{"formula": "triclinic Cl4TeW", "sg": "P-1", "xc": "PET-OMAD-S+D3(BJ) (machine-learned potential)", "shear modulus (VRH average) [GPa]": 11.00, "aggregate Young's modulus Y (VRH) [GPa]": 27.77, "Poisson's ratio (Voigt–Reuss–Hill average)": 0.263}
{"formula": "WC-type zirconium monotelluride", "case": "+1.5% [11-20] uniaxial strain", "xc": "PBEsol", "computed electronic band gap [eV]": 0.00}
{"formula": "HfRuVSi2", "sg": "I-4m2", "xc": "HSE06", "computed electronic band gap [eV]": 0.00}
{"formula": "tetragonal yttrium gallium silicide (Y2GaSi2)", "sg": "P4/mbm", "xc": "PBEsol", "incompressibility [GPa]": 82}
{"formula": "CaO2", "sg": "C2/c", "case": "-4.5% biaxial strain in the (001) plane, other dimensions held", "xc": "GW (G0W0@r²SCAN)", "computed direct band gap [eV]": 6.334}
{"formula": "Pd2B", "sg": "Pnnm", "xc": "HSE06", "remark": "without LO-TO splitting", "highest-frequency Γ mode without LO–TO splitting [1/cm]": 573}
{"formula": "triclinic lithium tin chloride (LiSn2Cl5)", "sg": "P1", "xc": "PBEsol", "lowest optical phonon frequency at Γ (imaginary shown as negative) [1/cm]": 28.33, "mean high-frequency relative permittivity": 4.432, "direction-averaged n(0)": 2.105}
{"formula": "K5AuSb2", "sg": "R-3m", "xc": "MACE-MPA-0+D3(BJ) (machine-learned potential)", "lowest optical phonon frequency at Γ (imaginary shown as negative) [1/cm]": 33.37}
{"formula": "Y3Ru2Ni", "sg": "P4/mmm", "case": "-1% biaxial strain in the (110) plane", "xc": "SevenNet-0 (machine-learned potential)", "lowest optical phonon frequency at Γ (imaginary shown as negative) [1/cm]": 54.48}
{"formula": "fluorite-type tin dioxide", "xc": "r²SCAN+D3(BJ)-ATM", "average volume per atom [A^3/atom]": 10.8, "expt.": "SnO2 (P42/mnm): volume = 11.92 Å³/atom (diffraction)"}
{"formula": "6H-zinc sulfide", "case": "at p = 3 GPa", "xc": "r2SCAN", "remark": "without LO-TO splitting", "highest-frequency Γ mode without LO–TO splitting [1/cm]": 356, "expt.": "ZnS (F-43m) at ambient pressure: highest zone-centre phonon = 277 cm⁻¹ (Raman scattering at room temperature)"}
{"formula": "orthorhombic Zr-Al compound Zr3Al", "sg": "Pmmn", "xc": "optB86b-vdW", "remark": "doubtful: the average over energy may be far from the value at the Fermi level itself, and can even change the other way", "average DOS within approximately ±0.2 eV of the Fermi level [states/eV per atom]": 0.940}